First-principles data

crystal & space group & case & method & remark & result & measured \\
\hline
Mg$_2$SnSiN$_4$ & #82 & (100) facet, 7.1 Å thick & PW91 & - & WF 5.2 eV & - \\
hcp iron & - & (0001) facet, 3.8 Å thick & DFT-LDA & doubtful & WF 5.1 eV & Fe (Im-3m): work function 4.7 eV (approximate) \\
Al4SbAs3 & P-43m & - & GGA-PBE & - & formation enthalpy -0.4 eV per atom & - \\
MgSc$_2$N$_2$F$_2$ & #216 & - & AM05 & - & calculated band gap 2.2 eV & - \\
MgCdSe$_2$ & #156 & (11$\bar{2}$0) facet, 4.3 Å thick & AM05 & doubtful: it includes the strain energy of another functional's geometry & γ$_{surf}$ 0.3 J/m^2 & - \\
ZrSnSe$_3$S & - & 2D sheet & GGA-PBE & - & N(E) within ~0.4 eV of E$_F$ 0.170 states/eV per atom & - \\
HfTiC$_2$ & #166 & N$_{\mathrm{i}}^{×}$ center, 28-atom host supercell, chemical potentials taken from the elemental phases & GGA-PBEsol & doubtful: it includes the strain energy of another functional's geometry & E$_{form}$ 2.4 eV & - \\
BaAg2SnSe4 & I222 & - & PET-OMat-S (machine-learned potential) & - & formation enthalpy -0.7 eV per atom & - \\
demicheleite-(Cl) (BiSCl) & Pnma & neutral Bi vacancy, 24-atom cell & TASK & - & total magnetic moment per cell 1 μB; maximum spin magnetic moment on a single atom 0.177 μB & - \\
Ga$_2$NP & #156 & - & r2SCAN meta-GGA & - & N(E) within ~0.2 eV of E$_F$ 0.066 states/eV per atom & - \\
In$_2$GaAlO$_6$ & #148 & (11$\bar{2}$0) facet, 7.9 Å thick & GGA-PBE & doubtful: it includes the strain energy of another functional's geometry & γ$_{surf}$ 0.8 J/m^2 & - \\
Nb2W2Mo & I4/mmm & Hf substituting for Nb, 10% Hf & GGA-PBEsol & - & N(E) within ~0.4 eV of E$_F$ 0.548 states/eV per atom & - \\
CuSnO$_2$ & #99 & 2D sheet, number of layers: 1 & PBE+D3(BJ) & - & WF 5.0 eV & - \\
BST50 & #160 & v$_{\mathrm{Ti}}^{×}$ center (site 2 of 2), calculated in a cell of 30 atoms & GGA-PBE & - & maximum spin magnetic moment on a single atom 0.802 μB & - \\
InGaSe2 & Cm & sheet, 2 layers & rVV10 & doubtful & conduction band minimum below the vacuum level 4.3 eV & - \\
Ni3Cu2Ag3Sn4 & P2/m & - & MACE-MPA-0 (machine-learned potential) & - & shear modulus (VRH average) 17.29 GPa; E$_{Hill}$ 47.75 GPa; Γ-point frequency of the computational cell's topmost phonon branch 219.1 cm⁻¹; Poisson's ratio (Voigt–Reuss–Hill average) 0.381; aggregate compressional wave velocity V$_P$ 3.245 km/s; transverse elastic wave velocity in the polycrystal 1.422 km/s & - \\
orthorhombic MgSiN2 & Pna21 & (010) surface, 12.9 Å film & PBE0@PBE & - & calculated band gap 5.0 eV & bulk MgSiN2 (Pna21): band gap 5.6 eV (X-ray emission and absorption) \\
W$_2$GeSi$_3$ & #65 & v$_{\mathrm{Si}}^{×}$ center (next to 2 Ge, 3 Si and 5 W), 24-atom host supercell, chemical potentials taken from the elemental phases & GGA-PBEsol & - & E$_{form}$ 2.5 eV & - \\
AsPNb$_2$O$_8$ & #7 & - & SevenNet-0 (machine-learned potential) & - & volume 14 A^3/atom & - \\
KCuNb$_2$O$_6$ & #155 & v$_{\mathrm{O}}^{×}$ center (3-fold site), calculated in a cell of 40 atoms & GGA-PBE & - & average outward relaxation of the first-neighbor shell around the defect -0.232 Å; maximum change in position of a host atom 0.832 Å & - \\
HfNi$_2$Si$_2$ & #139 & (100) facet, 5.6 Å thick & GGA-PBE & - & N(E) within ~0.2 eV of E$_F$ 0.781 states/eV per atom & - \\
Ni$_2$SbTe$_2$ & #194 & - & MS2 & - & N(E) within ~0.4 eV of E$_F$ 0.471 states/eV per atom & - \\
gallium(II) telluride & - & Te$_{\mathrm{Ga}}^{×}$ center (site 2 of 3) in a sheet, supercell size: 36 atoms, chemical potential limit: Te-rich & GGA-PBEsol & - & E$_{form}$ 1.4 eV & - \\
Mg$_2$CoRhNi$_4$C$_2$ & #139 & - & PET-OMat-S (machine-learned potential) & - & shear modulus (VRH average) 75.28 GPa; E$_{Hill}$ 198.2 GPa; Γ-point frequency of the computational cell's topmost phonon branch 748.2 cm⁻¹; mixing enthalpy with respect to P4/mmm MgCoNi$_2$C and P4/mmm MgRhNi$_2$C 1.581 meV per atom & - \\
lead selenite & #11 & - & PBE0@PBE & - & calculated band gap 4.7 eV & band gap 3.17 eV \\
A15 V$_3$Co & - & neutral vanadium antisite on the Co site, supercell size: 32 atoms, chemical potential limit: Co-rich & MACE-MPA-0 (machine-learned potential) & - & E$_{form}$ 1.1 eV & - \\
WRh$_3$ & #194 & (0001) facet, 8.8 Å thick & GGA-PBE & - & γ$_{surf}$ 2.4 J/m^2 & - \\
rutile HfO2 & P42/mnm & - & HSE06@PBE & - & calculated largest energy gap near the Fermi level 5.801 eV; calculated energy gap between occupied and unoccupied states 5.801 eV & HfO2 (phase not stated): band gap 5.9 eV \\
Sn$_5$SiGe$_6$ & #157 & v$_{\mathrm{Ge}}^{×}$ center (site 1 of 3), calculated in a cell of 36 atoms & r2SCAN meta-GGA & doubtful & total magnetic moment per cell 0.314 μB; maximum spin magnetic moment on a single atom 0.117 μB & - \\
Al$_5$P$_4$As & #160 & - & PET-OMat-S (machine-learned potential) & without LO-TO splitting & highest-frequency Γ mode without LO–TO splitting 462 cm⁻¹ & - \\
wurtzite ZnO & P63mc & (10-10) surface, 5.7 Å film & r2SCANh+D4 & - & conduction band minimum below the vacuum level 4.0 eV & electron affinity 4.6 eV ((10-10) face) \\
costibite cobalt antimony sulfide & #31 & (010) facet, 9.6 Å thick & PET-OMat-S (machine-learned potential) & - & γ$_{surf}$ 1.2 J/m^2 & - \\